Simulation summary

Crystal & Space group & System & Functional & Remark & Result & experiment \\
\hline
FeB4O7 & Cmcm & - & r2SCANh & doubtful & calculated widest gap near the Fermi level 2.626 eV & - \\
Na2Ge3P3 & P-1 & Ba_{Na} center (12-fold site), on 1 of 8 sublattice sites & DFT-r2SCAN & - & calculated widest gap near the Fermi level 1.231 eV; calculated gap between filled and empty levels 0.000 eV & - \\
In5Al3As6Sb2 & P1 & - & DFT-HSE06 & - & calculated widest gap near the Fermi level 0.944 eV; calculated gap between filled and empty levels 0.944 eV & - \\
Zn6STe5 & Pm & neutral Zn_{i} center, 24-atom simulation cell & DFT-HSE06 & - & calculated widest gap near the Fermi level 0.575 eV & - \\
CsHSe & P-1 & neutral v_{Cs} center, 36-atom simulation cell & DFT-r2SCAN & - & calculated widest gap near the Fermi level 3.315 eV; calculated gap between filled and empty levels 0.000 eV & - \\
fergusonite LaNbO4 & C2/c & - & DFT-HSE06 & - & calculated widest gap near the Fermi level 5.162 eV; calculated gap between filled and empty levels 5.162 eV & band gap 4.35 eV (monoclinic fergusonite, powder, UV-vis diffuse reflectance) \\
tetragonal Cu2CdGeSe4 & - & Zn_{Cu} center, on 1 of 8 sublattice sites & DFT-HSE06 & doubtful & calculated widest gap near the Fermi level 0.677 eV & undoped Cu2CdGeSe4 (tetragonal stannite, I-42m): band gap 1.2 eV (single crystal, 300 K, optical absorption) \\
olivine CoPO4 & - & As_{P} center, with 25% arsenic & r2SCANh & not the ground state; doubtful & calculated widest gap near the Fermi level 0.438 eV & - \\